DFT results

1. ZrAlB4 (Pmmm), 1 + 1 superlattice: DFT-PBEsol formation energy -0.50 eV per atom
2. monoclinic InGaAl2P2Sb2 (P2), under biaxial strain of +2.4% in the (001) plane, other dimensions fixed: DFT-PBEsol energy relative to the unstrained cell 12.15 meV/atom, mean in-plane stress, positive in tension 3.013 GPa
3. rhombohedral MgCu4S3Te2 (R3m): hybrid DFT (HSE06) volume 21.3 Å³ per atom
4. Ba2ScBiO6 (R-3), -2% biaxial strain in the (0001) plane: hybrid DFT (HSE06) theoretical band gap 3.85 eV
5. monoclinic AlInSiS (Cc): DFT (LDA) (remark: doubtful) electron effective mass 0.12 electron masses
6. monoclinic Na2LaBiSe4 (P2/m): SOGGA11 hole mass (harmonic mean over directions) 0.558 m_e
7. rhombohedral Sc2In2S (R-3m): DFT (r2SCAN) theoretical band gap 0.00 eV
8. trigonal B3PAsSb (P3m1), (0001) in-plane biaxial strain of -0.75%: DFT-PBEsol volume 14.1 Å³ per atom
9. orthorhombic TiWN (Imma): DFT-PBEsol (remark: without LO-TO splitting) highest zone-center phonon 648 cm⁻¹
10. cubic MgHfAgZn (F-43m): DFT (LDA) density of states within about 0.2 eV of the Fermi level 0.393 states/eV per atom, mean Fermi velocity 6.415 10⁵ m/s, shear modulus (Hill average) 46.94 GPa, Young's modulus (Hill average) 123.6 GPa, elastic constant C11 145.1 GPa, elastic constant C12 96.25 GPa
11. cubic Si (silicon) (Ia-3), (111) in-plane biaxial strain of -1%: hybrid DFT (HSE06) theoretical band gap 0.00 eV; vs expt.: unstrained Si (BC8, Ia-3): band gap 0.03 eV (direct)
12. tetragonal MnAl (manganese aluminum) (P4/mmm), at 15 GPa: DFT (r2SCAN) (remark: doubtful: the cell isn't fully relaxed) magnetic moment 1.21 μB per atom
13. monoclinic Ba2MgInAu4Zn4 (C2/m): DFT-PBEsol density of states within about 0.4 eV of the Fermi level 0.442 states/eV per atom, highest zone-centre vibration of the computed cell 218.9 cm⁻¹, energy of mixing from BaMgAu2Zn2 and BaInAu2Zn2 in the P-3m1 structure -0.557 meV/atom
14. tetragonal SrCo2GeP (I4mm): WC (remark: doubtful: it includes the strain energy of another functional's geometry) formation energy -0.68 eV per atom
15. MgAgAl4 (C2/m), +0.8% biaxial strain in the (001) plane: DFT-PBEsol density of states within about 0.2 eV of the Fermi level 0.374 states/eV per atom, energy relative to the unstrained cell 0.823 meV/atom, mean in-plane stress, positive in tension 0.843 GPa
16. trigonal Sc3InAl2N6 (P-3m1): PET-OMAD-S (machine-learned potential) formation energy -1.39 eV per atom
17. monoclinic Sn4S5Se3 (Pm): rVV10 (remark: doubtful) electron effective mass 0.32 electron masses
18. rhombohedral Sc5Y3N8 (R-3m): PET-MAD-S 1.6 (machine-learned potential) (remark: without LO-TO splitting) highest zone-center phonon 625 cm⁻¹
19. monoclinic La2Ag2O5 (C2/m), at 8 GPa: r²SCAN+D3(BJ)+SOC density of states within about 0.2 eV of the Fermi level 0.261 states/eV per atom
20. Zr3Pt2NiGa3 (P-62m): DFT-PBEsol (remark: without LO-TO splitting) highest zone-center phonon 242 cm⁻¹
21. tetragonal TiIrRhAl (I-4m2): vdW-DF3-opt2 formation energy -1.00 eV per atom
22. monoclinic CsNa2SbSeS3 (Cm): DFT-PBEsol volume 30.0 Å³ per atom
23. cubic NiPd3Zn4As4 (P-43m): DFT (r2SCAN) volume 16.8 Å³ per atom
24. hexagonal YInO3 (yttrium indium oxide) (P6_3cm): DFT-PBEsol volume 13.9 Å³ per atom; vs expt.: volume 13.86 Å³/atom (diffraction)
25. orthorhombic TiNbZn (Imm2): DFT-PBEsol density of states within about 0.2 eV of the Fermi level 0.673 states/eV per atom, mean Fermi velocity 3.623 10⁵ m/s, shear modulus (Hill average) 68.00 GPa, Young's modulus (Hill average) 176.1 GPa, Drude plasma energy (mean over directions) 4.042 eV, resistivity times mean free path, ρλ (mean over directions) 12.45 10⁻¹⁶ Ω m²
26. rhombohedral Pb3Si2 (R-3m), with the lattice vectors of Sn3Si2: DFT (r2SCAN) (remark: without LO-TO splitting) highest zone-center phonon 479 cm⁻¹
27. trigonal Hf3C2N (P-3m1): MACE-MPA-0 (machine-learned potential) formation energy -1.35 eV per atom
28. tetragonal Ta2VRh (P4/mmm): OFR2 volume 15.5 Å³ per atom
29. Sr2RhZn (Amm2): PET-MAD-S 1.6 (machine-learned potential) formation energy -0.34 eV per atom
30. rhombohedral Al7P4As3 (R3): DFT-PBEsol elastic constant C33 155.1 GPa, elastic constant C44 38.00 GPa, highest zone-centre vibration of the computed cell 425.3 cm⁻¹, Poisson's ratio (Hill average) 0.273, Vickers hardness (empirical estimate) 6.490 GPa, longitudinal speed of sound in a polycrystal 6.806 km/s
31. orthorhombic CuPbSeTe (Pmn2_1): PBEsol+SOC density of states within about 0.2 eV of the Fermi level 0.525 states/eV per atom
32. cubic Pt3Al (Pm-3m), (110) in-plane biaxial strain of +0.8%: MEAM (force field) lowest optical phonon at the zone centre (negative if imaginary) 124.8 cm⁻¹